| compound | symmetry | system | theory | result | experiment |
|---|---|---|---|---|---|
| BiAl2Sb | I-42d | - | r2SCAN+rVV10 | κ_lat along the a axis at room temperature from the phonon Boltzmann equation in r2SCAN 18.95 W m-1 K-1; b-axis lattice thermal conductivity at room temperature from the Boltzmann transport equation with r2SCAN 18.95 W m-1 K-1; c-axis phonon thermal conductivity κph at room temperature (Boltzmann transport equation, r²SCAN meta-GGA) 16.86 W m-1 K-1; MFP below which phonons contribute 50% of κ_lat at room temperature (r²SCAN, BTE) 321.9 nm; isotopically pure average lattice thermal conductivity at room temperature (r2SCAN, BTE) 18.35 W m-1 K-1; fractional four-phonon contribution to the inverse lifetime of heat-carrying phonons at room temperature from Boltzmann transport theory at the r2SCAN level 15.0 % | - |
| 4H(a)-tantalum(IV) selenide | - | - | r2SCAN+rVV10 | difference in reflectivity between polarization directions at a wavelength of 633 nm 12 points | - |
| In16Ni3Ca4(102) | P4/mmm | nonmagnetic calculation | r2SCAN meta-GGA | E_surf 0.73 J m⁻² | - |
| In3Pt2 | P-3m1 | - | r2SCAN+rVV10 | mass per unit volume 12.29 g/cc; E_hull (compound itself excluded from the hull) 0 meV/atom; E_coh per atom 4.63 eV per atom; Fermi-level density of states 0.21 per eV per atom | - |
| V2BiYO8 | I-4m2 | - | r2SCAN meta-GGA | clamped-ion permittivity ε∞ computed with the r2SCAN functional 4.66 | - |
| GaIrO4 | Cmmm | - | r2SCAN meta-GGA | ΔHf -1.33 eV per atom | - |
| pyrochlore V2Lu2O7 | - | - | r2SCAN+U | maximum magnetic moment on an individual atom 0.84 μB; μ0M 0.19 T; ferromagnetic stabilization energy relative to the lowest competing magnetic order 6 meV per magnetic atom | ordered moment = 0.97 μB (powder, for V, 5 K, SQUID saturation moment per V), saturation moment per atom = 0.169 μB (pyrochlore, 4.2 K) |
| orthorhombic zinc silicon nitride(110) | - | - | r2SCAN meta-GGA | E_surf 2.08 J m⁻² | - |
| CsIn5S8 | C2/m | - | AMSET without the carriers' screening of phonons (r2SCAN's bands fitted to HSE06's, with spin-orbit coupling) | μn at 600 K from AMSET 30 cm²/Vs; peak n-type thermoelectric power factor S²σ at 600 K from AMSET 3.5 μW/(cm K²); Seebeck coefficient calculated with AMSET at 600 K and an electron concentration of 10¹⁹ cm⁻³ -225 μV K⁻¹; zT_max (n-type, 600 K, assumed κ_lat) 0.14; AMSET electron mobility along the second-best axis at 600 K 35 cm²/Vs; inverse electron lifetime due to polar phonons in the impurity-free crystal at 600 K 215.0 per ps | - |
| NaAg3O2 | Ibam | - | r2SCAN meta-GGA | calculated min. direct gap 0.96 eV | - |
| V3Si2O8 | Pc | - | Boltzmann equation in r2SCAN+U | relative coherence contribution to the lattice thermal conductivity at room temperature (r2SCAN+U) 3.23 %; mean fractional phonon linewidth ⟨Γ/ω⟩ at room temperature from r²SCAN+U 1.0 % | - |
| NiFeAs4 | P2/m | - | r2SCAN meta-GGA | bulk modulus B 127 GPa | - |
| FeNi2SbO6 | R3 | - | PBEsol with ACBN0's U's | ⟨U_p⟩ (ACBN0, most electronegative anion) 5.3 eV | - |
| orthorhombic silver indium disulfide | - | - | HSE06 hybrid DFT | calculated band-gap energy 1.61 eV | band gap = 1.98 eV (300 K, polarized electroreflectance) |
| Al4HfMg | F-43m | - | r2SCAN meta-GGA | modulus of rigidity (G) 52 GPa; Young's modulus E 134 GPa | - |
| Co3Sn2 | Pnma | - | r2SCAN meta-GGA | total magnetic moment per atom 0.83 μB per atom | - |